First-principles data

Crystal	Space group	Case	Theory	Remark	Result	experiment
BaGaNbO6Sr	F-43m, no. 216	1 + 1 superlattice	r2SCAN meta-GGA	-	formation enthalpy -3.00 eV/atom	-
Al2PtRh2Ti2	P2_1/m, no. 11	2 + 2 superlattice	DFT-LDA	doubtful: it includes the strain energy of another functional's geometry	formation enthalpy -0.80 eV/atom	-
Pt2Si4TiZr	Amm2, no. 38	1 + 1 superlattice	HSE06 hybrid DFT	-	calculated band gap 0.00 eV	-
MnFePt2Ni4	P-4m2	2 + 2 superlattice	DFT (PBEsol)	-	average DOS within approximately ±0.4 eV of the Fermi level 1.302 states/eV per atom; spin polarization near the Fermi level -1.50 %; maximum local spin moment 2.964 μB	-
S2SnZn	-	two-dimensional (2D) nanosheet	DFT-LDA	doubtful: it includes the strain energy of another functional's geometry	formation enthalpy -0.46 eV/atom	-
3R-NbSe2	-	-	HSE06+D3(BJ)	-	calculated band gap 0.00 eV	NbSe2 (2H, P63/mmc): band gap = 0 eV (a metal, no gap)
Se2Ta	-	two-dimensional (2D) nanosheet, two layers, parallel, Se over Se	DFT-LDA	-	vacuum work function 4.98 eV	-
AsGaHRb	P6_3mc, no. 186	-	PET-OMAD-S (machine-learned potential)	-	formation enthalpy -0.38 eV/atom	-
CMo2	P-3m1, no. 164	-	DFT (PBEsol)	-	bulk modulus K 289 GPa	CMo2 (Pbcn): bulk modulus = 307 GPa (by high-pressure x-ray diffraction)
Ba2Ca2CdMg3	Cmm2, no. 35	2 + 2 superlattice	DFT (PBEsol)	-	formation enthalpy -0.12 eV/atom	-
As2GaH2InRb2	P3m1, no. 156	2 + 2 superlattice	HSE06 hybrid DFT	-	average volume per atom 25.0 Å³/atom	-
BaCaIn2Sb4Sr	Cm, no. 8	1 + 1 superlattice	DFT (PBEsol)	-	average DOS within approximately ±0.4 eV of the Fermi level 0.265 states/eV per atom	-
Ba2PtCuBi2	P-6m2	-	r2SCAN meta-GGA	-	average volume per atom 31.4 Å³/atom	-
BaCaMgSr	Pmm2, no. 25	3 + 3 superlattice	OFR2	-	average volume per atom 43.8 Å³/atom	-
Ti3Pt	Pm-3n	-	PET-OMat-S (machine-learned potential)	-	average volume per atom 16.0 Å³/atom	volume = 15.91 Å³/atom (diffraction)
Nb2S3	P2_1/m, no. 11	-	PET-MAD-S 1.6 (machine-learned potential)	-	average volume per atom 18.2 Å³/atom	-